tetragonal In1 O4 P1 (space group I4₁/amd) | PET-OMAD-S (machine-learned potential) | bulk modulus: 149 GPa [experimental value: In1 O4 P1 (Cmcm): bulk modulus 97 GPa (powder, synchrotron XRD in a diamond anvil cell)]